{"compound": "Sc2Fe3Al", "space_group": "P63/mmc", "method": "DFT (r2SCAN)", "net magnetic moment [μB/atom]": 0.00}
{"compound": "CuPd3Sc4", "space_group": "P4/mmm", "method": "DFT (r2SCAN)", "net magnetic moment [μB/atom]": 0.00}
{"compound": "Sr2TaNb4O9", "space_group": "P4/mmm", "method": "DFT (r2SCAN)", "net magnetic moment [μB/atom]": 0.00}
{"compound": "BeNaAs", "space_group": "P4/nmm", "method": "DFT (r2SCAN)", "net magnetic moment [μB/atom]": 0.00}
{"compound": "Bi3SiS6", "space_group": "Cmc21", "method": "r2SCAN+rVV10", "net magnetic moment [μB/atom]": 0.00}
{"compound": "cubic indium germanate", "method": "r2SCANh", "net magnetic moment [μB/atom]": 0.00}
{"compound": "ZnRhDy", "space_group": "Pnma", "method": "DFT (r2SCAN)", "remark": "4f moments left out", "net magnetic moment [μB/atom]": 0.00}
{"compound": "ZrCs4Te4", "space_group": "P42/nmc", "method": "r2SCAN+rVV10", "net magnetic moment [μB/atom]": 0.00}
{"compound": "V12ZnSr3O32", "space_group": "Cm", "method": "r2SCAN+U", "remark": "the magnetic order is undecided", "net magnetic moment [μB/atom]": 0.08}
{"compound": "Mn5SiB2", "space_group": "I4/mcm", "method": "DFT (r2SCAN)", "net magnetic moment [μB/atom]": 1.21, "observed": "saturation moment per atom = 0.7664 μB (polycrystal, 5 K, SQUID magnetometry)"}
{"compound": "Ni2Fe5", "space_group": "I4/mmm", "method": "DFT (r2SCAN)", "remark": "the magnetic order is undecided", "net magnetic moment [μB/atom]": 2.16}
{"compound": "AgAl31Sb8As24", "space_group": "R3m", "method": "r2SCAN+rVV10", "net magnetic moment [μB/atom]": 0.00}
{"compound": "Ba7ScTa16O48", "space_group": "Cm", "method": "B3LYP", "remark": "the magnetic order is undecided", "net magnetic moment [μB/atom]": 0.01}
{"compound": "tin diselenide", "space_group": "Fdd2", "method": "r2SCAN+rVV10", "net magnetic moment [μB/atom]": 0.00}
{"compound": "Bi2Au", "space_group": "C2/c", "method": "DFT (r2SCAN)", "net magnetic moment [μB/atom]": 0.00}
{"compound": "Nb5Pd4P4", "space_group": "I4/m", "method": "DFT (r2SCAN)", "net magnetic moment [μB/atom]": 0.00}
{"compound": "Ga12PtTb4", "space_group": "Im-3m", "method": "DFT (r2SCAN)", "remark": "4f moments left out", "net magnetic moment [μB/atom]": 0.00}
{"compound": "ZnBa2As2", "space_group": "Ibam", "method": "r2SCAN+rVV10", "net magnetic moment [μB/atom]": 0.00}
{"compound": "antiperovskite RhMn3N", "space_group": "Pm-3m", "method": "DFT (r2SCAN)", "net magnetic moment [μB/atom]": 0.00}
{"compound": "Hg3TeI4", "space_group": "Cc", "method": "r2SCAN+rVV10", "net magnetic moment [μB/atom]": 0.00}
{"compound": "Bi2O2(TeO3)", "space_group": "Aem2", "method": "r2SCAN+rVV10", "net magnetic moment [μB/atom]": 0.00}
{"compound": "CuSeO3", "space_group": "P-1", "method": "DFT (r2SCAN)", "net magnetic moment [μB/atom]": 0.00, "observed": "CuSeO3 (Pnma): saturation moment per atom = 0.14 μB (powder, magnetometry)"}
{"compound": "Zr15CrO32", "space_group": "P1", "method": "DFT (r2SCAN)", "remark": "the magnetic order is undecided", "net magnetic moment [μB/atom]": 0.04}
{"compound": "Mo2WO6", "space_group": "P42/mnm", "method": "DFT (r2SCAN)", "net magnetic moment [μB/atom]": 0.00}